Ca2SnBr6 (space group P-3m1) by r2SCAN+rVV10 => calculated VBM–CBM gap 2.6 eV
SiCO4 (space group I-4) by HSE => calculated VBM–CBM gap 9.2 eV
Ra2HgBi2 (space group Ibam) by HSE => calculated VBM–CBM gap 0.3 eV
Si2F7 (space group C2/m) by r2SCAN+D4 => calculated VBM–CBM gap 7.4 eV
ZrOsP (space group P-62m), no spin by GGA-PBE => calculated VBM–CBM gap 0.0 eV [experimental value: ZrOsP (P-62m): band gap 0 eV (a metal, no gap)]
rubidium strontium fluoride (space group R-3) by HSE => calculated VBM–CBM gap 8.0 eV
vacancy-ordered double perovskite rubidium hexaiodoplatinate by HSEsol => calculated VBM–CBM gap 1.1 eV [experimental value: band gap 1.33 eV (powder)]
Cs2BeCo2Se4 (space group P42/nnm) by r²SCAN => calculated VBM–CBM gap 1.0 eV
strontium iron tungstate (space group C2/m) by r2SCAN+U => calculated VBM–CBM gap 1.6 eV
α-NaMnO2 (space group C2/m) by r2SCANh => calculated VBM–CBM gap 3.1 eV
TlBa2O3Br (space group P63/mmc) by HSE => calculated VBM–CBM gap 2.6 eV
Zr2NBr2 (space group P-3m1) by r2SCAN+rVV10 => calculated VBM–CBM gap 0.0 eV
Mg2ZrBr6 (space group P2_1/m) by HSE => calculated VBM–CBM gap 0.8 eV
LiLuO2 (space group R-3m) by DD-r2SCANH with spin-orbit coupling => calculated VBM–CBM gap 7.4 eV
ordered HfSe0.5S2.5 (space group Pm) by HSE06+D3 => calculated VBM–CBM gap 1.5 eV
LuRhO3 perovskite by r²SCAN => calculated VBM–CBM gap 1.4 eV [experimental value: band gap 2.2 eV (perovskite, approximate value)]
RbRa2Ta3O10 (space group Amm2) by r2SCANh => calculated VBM–CBM gap 3.3 eV
CuCdCl4·4H2O (space group P-1) by HSE => calculated VBM–CBM gap 3.6 eV
CsLuO2 (space group P6_3/mmc) by HSE => calculated VBM–CBM gap 4.0 eV
B2 MnZn (space group Pm-3m) by r²SCAN => calculated VBM–CBM gap 0.0 eV
Na4SiSe4 (space group Pnma) by r2SCANh => calculated VBM–CBM gap 3.4 eV
strontium magnesium tantalate (space group P-3m1) by HSE => calculated VBM–CBM gap 4.9 eV
CrGeVAsO8 (space group Imm2) by r²SCAN => calculated VBM–CBM gap 0.6 eV
BaCuTeF (space group P4/nmm) by HSE => calculated VBM–CBM gap 2.0 eV [experimental value: band gap 2.3 eV]
strontium metaantimonate (space group P6_3/mcm) by HSE => calculated VBM–CBM gap 4.7 eV [experimental value: SrSb2O6 (P-31m): band gap 5.0 eV (powder, optical)]
Li2MnFe2O5 (space group P1) by HSE => calculated VBM–CBM gap 3.1 eV
Rb2CaTa2O7 (space group I4/mmm) by HSE => calculated VBM–CBM gap 3.6 eV
Cs2LiGaF6 (space group P-3m1) by r2SCAN+rVV10 => calculated VBM–CBM gap 7.5 eV
NaCu3Te2 (space group R-3m) by HSE => calculated VBM–CBM gap 1.1 eV
Tl2TeBr2Cl4 (space group I4/m) by HSE => calculated VBM–CBM gap 2.9 eV
TlCu3S2 (space group C2/m) by HSE => calculated VBM–CBM gap 1.2 eV
Hg3ZnTe2Cl4 (space group P63mc) by r2SCAN+rVV10 => calculated VBM–CBM gap 3.3 eV